First-principles data

Calculations on WTa3 (Immm) with r2SCAN+SOC yield a mean atomic volume of 17.4 A^3/atom. With PET-OMat-S (machine-learned potential), we obtain for MgZn4SSe4 (R3m) a VRH shear modulus G of 24.97 GPa, a modulus of elasticity (Hill average) of 65.01 GPa, an elastic constant C11 of 93.76 GPa, an elastic constant C12 of 37.07 GPa, an elastic constant C13 of 31.61 GPa and an elastic constant C33 of 104.5 GPa. Calculations on ZrNi5 (Cmmm) with HSE06 yield a mean atomic volume of 12.0 A^3/atom. With r2SCAN, we obtain for SnGe5Si2 (R3m) a frequency of the lowest Γ-point optical mode (negative values denote imaginary frequencies) of 51.76 cm^-1. Calculations on RbIBr2 (R-3m) with r2SCAN+D3(BJ)-ATM yield a static dielectric constant κ of 9.8. With r2SCAN+SOC, we obtain for Hf5TiMo2Ga4 (Cm) a mean atomic volume of 17.7 A^3/atom. Calculations on YScAlN3 (P3m1) (+2.4% axial strain in the [1-100] direction) with r2SCAN yield a strain energy of 4.909 meV atom⁻¹ and a uniaxial stress σ (positive in tension) of 5.671 GPa. With PET-MAD-S 1.6 (machine-learned potential), we obtain for chalcopyrite AgInS2 (I-42d) a mean atomic volume of 24.6 A^3/atom. As measured, it has a volume of 24.16 Å³/atom (diffraction). With PBEsol, we obtain for SrCaZnAs2 (Cmc21) a calculated VBM–CBM gap of 0.63 eV. With PBEsol, we obtain for Li2InI3 (P-4m2) (at p = 4 GPa) (remark: without LO-TO splitting) an ω_max(Γ) of 437 cm^-1. Calculations on LaPtGe3 (I4mm) with PET-OMat-S (machine-learned potential) yield a VRH shear modulus G of 37.08 GPa, a modulus of elasticity (Hill average) of 97.93 GPa, an elastic constant C11 of 146.2 GPa, an elastic constant C12 of 67.24 GPa, an elastic constant C13 of 62.82 GPa and an elastic constant C33 of 141.3 GPa. Calculations on Ba4AsI5 (C2/m) (on the lattice of Pb4AsI5) with HSE06 yield a mean nearest-neighbour distance of 3.245 Å and a mean distance between the barium site and the 6 closest atoms of 3.312 Å. Calculations on Pd4ZnGaP (P4/mmm) with HSE06 yield a formation enthalpy of -0.63 eV per atom. With PET-OMat-S (machine-learned potential), we obtain for InP (P6_3/mmc) an ω_max(Γ) of the simulation cell of 247.7 cm^-1. Calculations on RuPt4 (I4/m) with LDA yield a N(E) within ~0.2 eV of EF of 1.291 states/eV per atom. Calculations on Sc2NaCuO4 (R-3m) (2:2 superlattice) with PBEsol yield a calculated VBM–CBM gap of 0.55 eV.